First-principles data

crystal & space group & system & functional & remark & result & measured \\
\hline
TlScF₄ & P4/mmm & +3% axial strain along [001] at fixed cross-section & LDA & - & strain energy 3.173 meV/atom; uniaxial normal stress (compression negative) 2.460 GPa & - \\
ordered Ge₀.₁Si₀.₉ & I-4m2 & +1.6% axial strain along [100] at fixed cross-section & PBE & - & m_e* 0.28 m0 & - \\
barium zirconate & I4/mcm & -1.5% strain applied along the [001] axis & r²SCAN & doubtful & m_h* (harmonic average over directions) 1.296 m0 & - \\
SiSn & I-4m2 & - & LDA & - & volume 20.6 Å3/atom & - \\
TiPt3SSe7 & P3m1 & +2.4% biaxial strain in the (11-20) plane & PBE+D3(BJ) & - & strain energy 7.593 meV/atom; mean biaxial stress (tension positive) 2.407 GPa & - \\
CoFe & P-6m2 & - & PBEsol & doubtful & density of states within about 0.2 eV of the Fermi energy 1.811 states/eV per atom; Fermi velocity averaged over the Fermi surface 2.418 10⁵ m/s & - \\
ordered Mg₀.₅Zn₀.₅O & Pmc2₁ & +2% strain applied along the [100] axis & PBE0@PBE & - & calculated minimum vertical band gap 4.559 eV & Mg0.5Zn0.5O (alloy, P63mc): band gap 4.5 eV (film) \\
indium antimonide & P6₃/mmc & - & HSE06 & - & calculated bandgap 0.00 eV & InSb (zinc blende, F-43m): band gap 0.24 eV \\
EuYIr₂As₄ & Immm & - & PBE+U & - & formation energy per atom -0.71 eV atom⁻¹ & - \\
Ag₂CuLaCl₆ & Fm-3m & at a pressure of 2 GPa & PET-MAD-S 1.6 (machine-learned potential) & - & volume 26.0 Å3/atom & - \\
GeC & P63/mmc & - & GFN1-xTB (tight binding) & doubtful: it relaxed to a cell whose proportions differ from the given one's by over 8% & calculated bandgap 1.42 eV & - \\
cubic LaAlO3 & Pm-3m & +4.5% biaxial strain in the (111) plane, other dimensions held & PBEsol & - & m_e* 0.63 m0 & - \\
CsPbI₂Br & Pmmm & optimization started from an orthorhombic Pmmm cell & MACE-MPA-0 (machine-learned potential) & - & formation energy per atom -1.23 eV atom⁻¹ & - \\
NaCrGa4O8 & Pmna & - & PBE+U & - & lattice parameter a 6.044 angstrom; b-axis lattice constant 5.968 angstrom; lattice parameter c 8.380 angstrom & - \\
TlGaS2 & - & sheet, -1% biaxial strain in its plane & LDA & doubtful & valence band maximum below the vacuum level 6.57 eV & - \\
Ba₂ZrTiO₆ & P4/mmm & - & PBE & doubtful: it includes the strain energy of another functional's geometry & formation energy per atom -3.16 eV atom⁻¹ & - \\
Ba3ZrHf2O9 & P-3m1 & - & PBE & - & density 7.432 g/cc; avg. NN distance r_NN 2.279 angstrom; lattice parameter a 5.958 angstrom; lattice parameter c 7.297 angstrom; average Hf-site bond length (6 nearest neighbors) 2.103 angstrom & - \\
Al3B5N4As4 & Cm & on the lattice of Al3B5N4P4 & PBE & doubtful: the average over energy may be far from the value at the Fermi level itself, and can even change the other way & density of states within about 0.4 eV of the Fermi energy 0.178 states/eV per atom & - \\
SnGeSSe & Pmc2₁ & -1% biaxial strain parallel to (001) & optB88-vdW & - & m_e* 0.29 m0 & - \\
ordered W₀.₅Mo₀.₅O₃ & Amm2 & +3% axial strain along [010] at fixed cross-section & LDA & doubtful & m_e* 0.41 m0 & - \\
ordered Sn₀.₅Si₀.₅O₂ & P2 & -0.8% biaxial strain parallel to (100) & MACE-MPA-0 (machine-learned potential) & - & strain energy 0.350 meV/atom; mean biaxial stress (tension positive) -0.466 GPa & - \\
B2 LuAg & - & - & PBE & - & bulk elastic modulus 74 GPa & - \\
Sr₂SnRuO₆ & P4/mmm & - & PBE & doubtful & volume 13.2 Å3/atom & - \\
GaBNSb & R3m & - & PBEsol & - & volume 15.0 Å3/atom & - \\